LaPt2P in Cmmm, no. 65
functional: HSE06
calculated band gap: 0.0 eV

NiAs-type MgTe, +2% [11-20] uniaxial strain, lateral dimensions fixed
functional: MN12-L
calculated band gap: 1.8 eV
measured: unstrained MgTe (phase not stated): band gap 3.5 eV (approximate)

Ba2SrWO6 in C2/m, +2.25% biaxial strain in the (010) plane, other dimensions held
functional: r2SCAN0
calculated band gap: 5.3 eV

KScC2O6 in R-3
functional: HSE06
calculated band gap: 5.8 eV

Ti2Se3 in R-3m, no. 166, +2% [11-20] uniaxial strain, lateral dimensions fixed
functional: rVV10
calculated band gap: 0.0 eV

Mn2Fe3Ga3 in Pmmm, no. 47
functional: r2SCAN
calculated band gap: 0.0 eV

Cd4Sn3Se2Te5 in R3m, on the lattice of Pb4Sn3Se2Te5
functional: r2SCAN
calculated band gap: 0.0 eV

CrRuIr2 in P4/mmm
functional: PBEsol
calculated band gap: 0.0 eV

Ta2MoSi2C5 in P3m1, no. 156, P3m1 ordering, 43% unlike pairs
functional: r2SCAN
calculated band gap: 0.0 eV

CoAl3 in P63/mmc
functional: LDA
calculated band gap: 0.0 eV

Na2ZnSnSSe3 in Cm
functional: HSE06
calculated band gap: 1.4 eV

Hf6Co4Cu5Au in Amm2, no. 38, pressure: 8 GPa
functional: PBEsol
calculated band gap: 0.0 eV

HfZrNi4 in F-43m, no. 216
functional: HSE06
calculated band gap: 0.0 eV

AlB2N2P in Imm2, no. 44
functional: HSE06
calculated band gap: 0.0 eV

CsTiSe2 in C2/c, -1% biaxial strain in the (100) plane
functional: PBEsol+DMFT
calculated band gap: 0.0 eV

Zr2TiSe3Te3 in P3m1, no. 156, pressure: 4.5 GPa
functional: PBEsol+DMFT
calculated band gap: 0.0 eV

Hf2SiGeO8 in I-4m2, no. 119
functional: LDA
calculated band gap: 4.9 eV

Rb2VBr2I4 in I4/mmm, no. 139
functional: HSE06
calculated band gap: 1.2 eV

CsRb3Gd4S8 in R-3m, on the lattice of CsRb3Gd4Se8
functional: PBEsol
calculated band gap: 1.6 eV

Be3N2 in P63/mmc, +3% biaxial strain in the (0001) plane
functional: DD-r2SCANH
calculated band gap: 5.6 eV
measured: Be3N2 (Ia-3): band gap 3.8 eV (film, ellipsometry)

MgZnLa2In2 in Immm, no. 71
functional: HSE06
calculated band gap: 0.0 eV

PtPd2Au in P4/mmm, no. 123, +3% biaxial strain parallel to (001)
functional: HSE12s+SOC
calculated band gap: 0.0 eV

Ti4N in Cmce, no. 64, lattice parameters set to Zr4N values
functional: r2SCAN
calculated band gap: 0.0 eV

Cs2NiTeO6 in P-3m1, at 12 GPa
functional: r2SCAN
calculated band gap: 1.8 eV

RbTlF2 in Amm2, no. 38
functional: r2SCAN
calculated band gap: 3.5 eV

TiPt2S5Se in Cm, no. 8
functional: mBEEF
calculated band gap: 0.9 eV

Hf3Zr3PtNi in R3, no. 146
functional: optPBE-vdW
calculated band gap: 0.0 eV

MoW2S4Se2 in P-3m1, no. 164
functional: HSE06
calculated band gap: 0.0 eV

Cr3Pd in Pm-3n
functional: TM
calculated band gap: 0.0 eV

BaPdS2 in Cmcm, no. 63, -2% biaxial strain parallel to (001)
functional: PBE0
calculated band gap: 2.3 eV

Hg2SiSe4 in I-42m, no. 121
functional: PBEsol
calculated band gap: 0.8 eV

MgCdCo2Ni2In2 in P-4m2, no. 115, pressure: 8 GPa
functional: r2SCAN
calculated band gap: 0.0 eV